Computed values

SevenNet-l3i5 (machine-learned potential) predicts that KO3Br (space group R3m, no. 160) has a V/N of 18.4 Å³ per atom. In experiments on it, the volume is 16.95 Å³/atom (diffraction).
PBEsol gives BeZn2S3 (space group P3m1) (+3% biaxial strain in the (10-10) plane) a V/N of 18.2 Å³ per atom.